Calculated properties

Formula	Symmetry	System	Functional	Remark	Volume [Å³/atom]	observed
UFe2Si2	#139	+1.5% biaxial strain in the (001) plane	PBEsol	-	14.2	-
Nb11Ta	#65	at 9 GPa	GFN1-xTB (tight binding)	-	17.6	-
Ba2NiP2	#139	-	PBEsol	-	30.1	-
post-perovskite Fe2O3	-	-2.4% biaxial strain in the (001) plane	PBEsol	doubtful	8.4	unstrained Fe2O3 (R-3c): volume = 10.06 Å³/atom (diffraction)